HfZr2O6 (P21/c), (31-1) surface | DFT-r2SCAN | surface energy per unit area 1.2 J m-2
Zn2NiFe3O8 (C2/m, no. 12) | r2SCANh | net magnetization 0.0 μ_B/atom
In3GaN4 (P63mc) | r2SCAN+rVV10 | net magnetization 0.0 μ_B/atom
ordered Mg0.75Zn0.25O (Cm, no. 8) | evGW0 from r2SCAN | minimum vertical QP gap in eigenvalue-only self-consistent GW with fixed W (evGW0) 5.84 eV
VIO5 (P21, no. 4) | r2SCAN+rVV10 | K_0 31 GPa
BaMgSb (I4/mmm) | r2SCAN+rVV10 | volume 32 Å³ per atom
Mo6AsTe6Br (R-3, no. 148) | DFT-HSE06 | calculated energy gap 0.0 eV
V3Cu4 (I4/mmm) | DFT-r2SCAN | largest atom-resolved magnetic moment 1.33 μB | saturation magnetization 0.00 T | magnitude of the spin polarization at the Fermi level 0.00 % | energy of the lowest non-ferromagnetic order relative to the ferromagnetic state -52 meV per magnetic atom
GaAl2N3 (Cc, no. 9) | DFT-r2SCAN | optical dielectric constant calculated with r2SCAN 4.57
Si4O7Te (P-62c, no. 190) | DFT-HSE06 | calculated minimum vertical gap between the valence and conduction bands 3.78 eV
NiAl6TiO12 (R-3, no. 148), ion: Cu, by: interstitial, directions: 1 | a search for hops corrected in HSE06 (with a learned potential, which alone relaxed some or all structures) | E_m (Cu_i, lowest-barrier path, HSE06) 2.39 eV
Hf6TeO14 (P-1, no. 2) | DFT-r2SCAN | E_f -3.4 eV/atom
Dy2Ru2O7 (Fd-3m) | DFT-r2SCAN (remark: 4f levels left out) | calculated energy gap 0.1 eV
Ba2VF6 (P21/c, no. 14) | r2SCAN+U | volume 17 Å³ per atom
CsTi4W6In4 (P4/mmm) | DFT-PBEsol | modulus of rigidity 25 GPa | Young's modulus E 65 GPa
MgGa2I8 (C2/m, no. 12) | r2SCAN+rVV10 | net magnetization 0.0 μ_B/atom
SrLa2AlO4N (I4/mcm, no. 140) | DFT-HSE06 | volume 15 Å³ per atom
(10-10)-oriented Ba2PtGe3 surface (P-62m, no. 189) | r2SCAN+rVV10 | work function φ 2.3 eV
SnP2S6 (R3) | HSE06+D3 | calculated energy gap 2.3 eV [expt.: band gap 2.3 eV (layered rhombohedral R3, single crystal, UV-Vis-NIR transmission)]
NdLuO3 (Pnma), (100) surface | HSE06, as a correction to r2SCAN (remark: about 0.4 eV more on a face of like energy; 4f levels left out) | HSE06 electron affinity 0.42 eV | ionisation potential at the HSE06 level 6.57 eV
Tc5FeRh2 (Amm2, no. 38), neutral point defect V(Fe), Fe-rich | DFT-r2SCAN | formation energy E_f 2.2 eV
Rb2CuAs (Cmcm, no. 63) | DFT-r2SCAN | crystallographic density D_x 4.13 g/cm^3 | energy relative to competing phases -25 meV per atom | cohesive energy per atom 2.48 eV/atom
Rh2GaAl (Fm-3m), neutral Ga vacancy | DFT-r2SCAN | vacancy-induced change in total magnetic moment 0.00 μB
MgBe12C5N2 (P-3m1, no. 164) | r2SCAN+rVV10 | net magnetization 0.0 μ_B/atom
ordered K0.5Li0.5BaOF2 (Cmc21, no. 36) | r2SCAN+rVV10 | net magnetization 0.0 μ_B/atom
La2NdCuAl2O9 (C2/c, no. 15) | DFT-r2SCAN | volume 11 Å³ per atom
InGa3Te4 (P3) | r2SCAN+rVV10 | volume 33 Å³ per atom
CrIr2 (Immm, no. 71) | DFT-r2SCAN | crystallographic density D_x 17.57 g/cm^3 | energy relative to competing phases 106 meV per atom | cohesive energy per atom 6.03 eV/atom | density of states at the Fermi level 0.87 per eV per atom
Ti3GeN (Cmcm, no. 63), neutral point defect V(N), N-rich | DFT-r2SCAN | formation energy E_f 4.7 eV
CsNb5W4Si18N36 (P-6, no. 174) | DFT-r2SCAN | crystallographic density D_x 4.47 g/cm^3 | energy relative to competing phases 41 meV per atom | cohesive energy per atom 6.17 eV/atom | density of states at the Fermi level 0.14 per eV per atom
Na3LiMg(SO4)3 (Ia-3, no. 206) | DFT-r2SCAN | E_f -2.0 eV/atom
HgAl2Se2 (P-3m1) | r2SCAN+rVV10 | crystallographic density D_x 5.28 g/cm^3 | energy relative to competing phases 69 meV per atom | cohesive energy per atom 3.32 eV/atom